orthorhombic GeSe [Imm2], (100)-oriented surface, film 11.3 angstroms in thickness / r²SCAN+rVV10 / electron affinity: 4.34 eV; vs measured: GeSe (Pnma): electron affinity 4.27 eV (ionisation energy less the band gap)
orthorhombic Zn3Hg2S2Te3 [Imm2], (100)-oriented surface, film 8.4 angstroms in thickness / DFT (PBEsol) / surface energy: 0.22 J/m2
beta-SrHN, (010)-oriented surface, film 9.7 angstroms in thickness / vdW-DF-cx (remark: doubtful: it includes the strain energy of another functional's geometry) / surface energy: 0.93 J/m2
tetragonal AlAg8 [I4/mmm] / PET-OMAD-S (machine-learned potential) (remark: without LO-TO splitting) / top optical phonon: 198 cm-1